crystal	space group	case	theory	remark	result	experiment
BeS	P-3m1	-1% isotropic strain within the (0001) plane	PBEsol+D3(BJ)	-	theoretical smallest direct gap 4.688 eV	-
Cu2GaAlOSe3	P1	-	HSE06	-	theoretical smallest direct gap 1.360 eV	-
CdTe	-	-1% isotropic strain within the (110) plane	DD-RSH-CAM	-	theoretical smallest direct gap 1.722 eV	unstrained CdTe (cubic, F-43m): band gap 1.44 eV (direct)
Be4MgS2Se3	Imm2	-	rVV10	-	theoretical smallest direct gap 2.564 eV	-
CdIn2F4	I4/mmm	-	LDA (VWN)	-	theoretical smallest direct gap 1.505 eV	-
ZnCdSSe	P3m1	-2.4% biaxial strain in (0001), no Poisson relaxation	HSE06	-	theoretical smallest direct gap 2.273 eV; energy relative to the unstrained cell 12.61 meV/atom; mean in-plane stress, positive in tension -3.632 GPa	Cd0.5Zn0.5S0.5Se0.5 (wurtzite, P63mc): band gap 2.45 eV (film, 300 K, optical transmission)
Cd4HgSeTe4	R3m	+1.5% biaxial strain in (0001), no Poisson relaxation	r2SCAN+rVV10+SOC	doubtful: the gap is so narrow that the bands may be crossed or inverted	theoretical smallest direct gap 0.098 eV	-
CaSbAsO6	P312	-	rev-vdW-DF2	-	theoretical smallest direct gap 3.531 eV	-
RaNa4P2	R-3m	-	PBEsol+SOC	-	theoretical smallest direct gap 0.624 eV	-
Rh2O3(II)-type Ga2O3	-	uniaxial strain ε = -2% along [001]	DD-r2SCANH	-	theoretical smallest direct gap 5.628 eV	unstrained Ga2O3 (β, C2/m): smallest direct gap 4.9 eV (ARPES)
ordered Mg0.6Zn0.4O	R-3m	at a pressure of 2 GPa	HSE06	-	theoretical smallest direct gap 4.802 eV	-
LiScAuAl	F-43m	-	HSE12s	-	theoretical smallest direct gap 1.387 eV; hole mass (harmonic mean over directions) 0.327 m_e; shear modulus (Hill average) 66.07 GPa; Young's modulus (Hill average) 161.8 GPa; elastic constant C11 150.6 GPa; elastic constant C12 71.29 GPa	-
LaIBr2	Cmc2_1	-	HISS	-	theoretical smallest direct gap 4.071 eV	-
Al2In3P3As2	Imm2	+2% isotropic strain within the (001) plane	PBEsol	-	theoretical smallest direct gap 0.755 eV	-
PbAgRbF6	P312	in the unit cell of CsAgPbF6	DD-r2SCANH+SOC	-	theoretical smallest direct gap 6.554 eV	-
Pt3Ti2ZrSi3	P3m1	+2% isotropic strain within the (0001) plane	PBEsol	-	theoretical smallest direct gap 1.358 eV	-